Computed values

BeNaAgSiSe4 (I-4) was studied in PBEsol, where its atomic volume equals 22.5 Å^3/atom.

Within r2SCAN, TiNH (F-43m) is found to have an atomic volume of 8.4 Å^3/atom.

Within SCAN+rVV10, In4P3As (R-3m) is found to have an atomic volume of 21.0 Å^3/atom.

Within r2SCAN, Mg3HgS4 (P-43m) (at p = 1 GPa) is found to have an atomic volume of 23.0 Å^3/atom.

Within r2SCAN, Ag2CdGeSe3S (Cm) is found to have an atomic volume of 25.5 Å^3/atom.

Within HSE06, MgCd3S4 (P-43m) is found to have an atomic volume of 24.8 Å^3/atom.

CsNaHgTe2 (I-4m2) was studied in vdW-DF-C09, where its atomic volume equals 34.5 Å^3/atom.

Within HSE06, In3B2P2As3 (R3m) is found to have an atomic volume of 21.2 Å^3/atom.

Pt4AgTiCu4 (Pmmm) (at p = 20 GPa) was studied in r2SCAN, where its atomic volume equals 12.9 Å^3/atom.

CuMgAs (P63mc) was studied in r2SCAN, where its atomic volume equals 19.5 Å^3/atom. Experimentally, CuMgAs (P4/nmm) has a volume of 16.31 Å³/atom (diffraction).

LiAgSe (F-43m) was studied in rSCAN, where its atomic volume equals 20.2 Å^3/atom.

Au2ZnSnS4 (I-42m) was studied in optB88-vdW, where its atomic volume equals 23.2 Å^3/atom.

Within rigid-ion Morse (force field), Sr2Mg3O5 (Immm) (-0.8% uniaxial strain along [001]) is found to have an atomic volume of 13.1 Å^3/atom.

Within r2SCAN, β-V2H (C2/m) is found to have an atomic volume of 9.5 Å^3/atom.

Within r2SCAN+D4, MgZnTe2 (P-4m2) ((001) plane strained biaxially by -0.75%) is found to have an atomic volume of 30.5 Å^3/atom.

LaAuSn (P6_3mc) ((0001) plane strained biaxially by -1%) was studied in PET-OMat-S (machine-learned potential), where its atomic volume equals 26.3 Å^3/atom.

Ga4PAs2Sb (I-4) (-1% uniaxial strain along [110]) was studied in r2SCAN, where its atomic volume equals 23.4 Å^3/atom.

chalcopyrite AgAlS2 was studied in PBEsol+D3, where its atomic volume equals 20.4 Å^3/atom. In experiments on it, the volume is 20.80 Å³/atom (diffraction).

RuRh3Al4 (P4/mmm) was studied in PBEsol, where its atomic volume equals 13.1 Å^3/atom.

Within PET-OMAD-S (machine-learned potential), PtRhCuAl3 (I4/mmm) (remark: doubtful: it relaxed to a cell whose proportions differ from the given one's by over 8%) is found to have an atomic volume of 13.4 Å^3/atom.

Within MACE-MPA-0 (machine-learned potential), ZnCd4S4Te (I-4) is found to have an atomic volume of 26.6 Å^3/atom.

Within rMS-RPBEl, BaSrAlGa3O8 (P3) is found to have an atomic volume of 14.9 Å^3/atom.

Within PBEsol, AlHfBi (P4/nmm) is found to have an atomic volume of 22.6 Å^3/atom.

Within HSE06, Sc2ZnTiO6 (R-3) is found to have an atomic volume of 11.2 Å^3/atom.